Simulation summary

When ordered InSbS1.5Se1.5 (space group R3m, no. 160) (at 1 GPa) is calculated with PBE+D3(BJ) (remark: doubtful), the CBM effective mass is 0.26 m_e.

When GeSb2S2Te2 (space group R3m, no. 160) is calculated with HSE06 (remark: doubtful: the step to a band edge, which was taken from another method's bands, may not hold here), the calculated bandgap energy is 0.42 eV.

We ran PBEsol on TaNbMo2Co8 (space group P3m1) and found that its lattice parameter along the a axis is 4.655 angstrom, its unit cell dimension c is 7.610 angstrom, its mass per unit volume is 10.90 g/cm3, its average nearest-neighbor distance is 2.434 angstrom, its shortest Mo–neighbor distance in the first coordination shell is 2.669 angstrom and its first-shell Mo bond distance (max.) is 2.818 angstrom.

We ran PBEsol on Zn2HgSeTe2 (space group I-4m2) and found that its average volume per atom is 28.0 Å³ per atom.

We ran PET-OMat-S (machine-learned potential) on L12 AgAu3 (space group Pm-3m) and found that its polycrystalline longitudinal elastic wave velocity v_l is 2.998 km s⁻¹, its transverse wave speed c_T in a polycrystalline solid is 1.040 km s⁻¹ and its θ_D from elastic constants is 134.6 K.

We ran AM05 on MgTe (space group F-43m) and found that its ΔH_f is -0.81 eV atom⁻¹. Experimentally, MgTe (wurtzite (B4), P63mc) has a formation enthalpy of -208 kJ/mol, or -1.08 eV/atom (298 K).

We ran PBEsol on ScTaO4 (space group P-4m2) (on the lattice of VTaO4) and found that its calculated bandgap energy is 2.45 eV.

We ran PBEsol on Na2Nb3S6Te (space group P-62m, no. 189) and found that its calculated bandgap energy is 0.00 eV.

We ran r2SCAN on an isolated sheet of TlGaSSe (remark: doubtful) and found that its IP is 5.12 eV.

We ran PBEsol on Cd3InScO6 (space group R3m) (at 10 GPa) and found that its lattice parameter along the a axis is 3.432 angstrom, its unit cell dimension c is 44.08 angstrom, its mass per unit volume is 6.570 g/cm3, its average nearest-neighbor distance is 2.100 angstrom and its average Sc-site bond length (6 nearest neighbors) is 2.170 angstrom.

We ran PBE on HoMn4Al8 (space group I4/mmm, no. 139) and found that its average volume per atom is 15.0 Å³ per atom.

We ran PBE on an isolated sheet of Re3S4Se2 and found that its density of states within about 0.2 eV of the Fermi energy is 0.408 states/eV per atom.

We ran PBE on LiAsF6 (space group R-3, no. 148) and found that its CBM effective mass is 1.28 m_e.

When TiVGe2Si2 (space group C2) is calculated with RPBE, the density of states within about 0.2 eV of the Fermi energy is 0.362 states/eV per atom.

When PtAu (space group P4/mmm, no. 123) (-1% biaxial strain in the (110) plane) is calculated with PBE (remark: without LO-TO splitting), the highest-frequency Γ mode without LO–TO splitting is 165 1/cm.

We ran PET-OMat-S (machine-learned potential) on ordered Ta0.5Nb0.5Ru3 (space group P4/mmm, no. 123) and found that its lowest optical phonon frequency at Γ (imaginary shown as negative) is 100.9 1/cm.

We ran PBE on ordered Hf0.25Ti0.75Ge0.5Si1.5 (space group P2, no. 3) (at 6 GPa) and found that its lattice parameter along the a axis is 4.856 angstrom, its unit-cell parameter b is 8.320 angstrom, its unit cell dimension c is 4.961 angstrom, its mass per unit volume is 6.038 g/cm3, its average nearest-neighbor distance is 2.565 angstrom and its shortest Si–neighbor distance in the first coordination shell is 2.547 angstrom.

When tetragonal PbTiO3 (space group P4mm, no. 99) is calculated with PBE, the average volume per atom is 14.1 Å³ per atom. When it is measured, the volume is 12.62 Å³/atom (298 K, diffraction).

When MnAu2 (space group I4/mmm, no. 139) is calculated with PBE, the average volume per atom is 16.9 Å³ per atom.

When PbZnSeTe (space group R3m, no. 160) is calculated with PBE+D3(BJ), the mass per unit volume is 6.326 g/cm3, the average nearest-neighbor distance is 2.700 angstrom, the lattice parameter along the a axis is 4.282 angstrom and the average Zn-site bond length (4 nearest neighbors) is 2.640 angstrom.

We ran LDA+U on zinc-blende CdTe (space group F-43m) and found that its average volume per atom is 33.1 Å³ per atom. In experiments on it, the volume is 34.01 Å³/atom (diffraction).

We ran PBE on ordered In0.5Ga0.5As0.5Sb0.5 (space group Cm, no. 8) (+1% biaxial strain in the (010) plane) and found that its first-shell Sb bond distance (max.) is 2.887 angstrom and its strain perpendicular to the (010) plane is -0.592 %.

When ordered Ba0.5Ca0.5AuSi (space group Pmm2, no. 25) is calculated with PET-OMAD-S (machine-learned potential), the bulk elastic modulus is 63 GPa.

When ordered RbGeCl1.5I1.5 (space group Pmmm, no. 47) is calculated with PBE, the average volume per atom is 36.2 Å³ per atom.